Calculated properties

crystal	space group	case	experiment	functional	remark	result
GeSSe	Pm, monoclinic	-	-	HSEsol	-	calculated band gap 0.37 eV
C4F4S3	P-1, triclinic	-	-	r2SCAN+D3(BJ)	doubtful	mean electron effective mass 2.89 electron masses
Ag2ZnSnS4	I-42m	at 1.5 GPa	-	HSE06 hybrid DFT	-	calculated smallest direct gap 1.476 eV
ZnIn5	Pmma, orthorhombic	using the Mg5Zn cell parameters	-	HSE12s	-	density of states within about 0.4 eV of the Fermi level 0.412 states/eV per atom
C2H12Ga2N2	P2_1/c, monoclinic	P = 8 GPa	-	vdW-DF-C09	-	mean electron effective mass 1.24 electron masses
SnMg2SiN4	I-4, tetragonal	biaxial ε∥ = -1.5%, (001) plane	-	r2SCAN meta-GGA	-	lattice constant a 4.631 Å; lattice constant c 8.986 Å; density 4.333 g/cm³; mean distance to the nearest neighbour 1.876 Å; shortest distance from Mg to its first shell of neighbours 2.063 Å; longest distance from Mg to its first shell of neighbours 2.097 Å
C2MgN2Se2	P2_1/c, monoclinic	-	-	r2SCAN+D3(BJ)	-	calculated band gap 3.34 eV
Ga2MoW2	P4/mbm, tetragonal	-	-	TPSS	-	density of states within about 0.2 eV of the Fermi level 0.677 states/eV per atom
K4F3Br	Pmmm, orthorhombic	-	-	HSE06 hybrid DFT	doubtful	hole mass (harmonic mean over directions) 1.538 m_e
ReMoS4	P2_1/m, monoclinic	-	-	r2SCAN+D3(BJ)	-	mean distance from the S site to its 3 nearest neighbours 2.416 Å
Y4Hf3Ti3O18	Cm	-	-	HSE06 hybrid DFT	-	calculated smallest direct gap 4.164 eV; hole mass (harmonic mean over directions) 1.341 m_e
InSc2Y2N5	C2/m, monoclinic	-	-	SCAN+rVV10	doubtful: it includes the strain energy of another functional's geometry	energy relative to the Imm2 order -6.295 meV/atom
Ge6H12N3OP	R3m, rhombohedral	-	-	r2SCAN+rVV10	-	formation energy -0.02 eV per atom
MnBa2S3	Pnma, orthorhombic	-	ordered moment 3.38 μB (orthorhombic Pnma, single crystal, for Mn, 4 K, single-crystal neutron diffraction)	DFT (PBEsol)	not the ground state	hole mass (harmonic mean over directions) 0.734 m_e; largest spin moment on one atom 3.802 μB
In3Au2Ni6Pd	P3m1, trigonal	-	-	r2SCAN meta-GGA	-	density of states within about 0.4 eV of the Fermi level 0.791 states/eV per atom
C5Cl2BrI2N	P21/c	-	-	r2SCAN+D3(BJ)	-	formation energy 0.04 eV per atom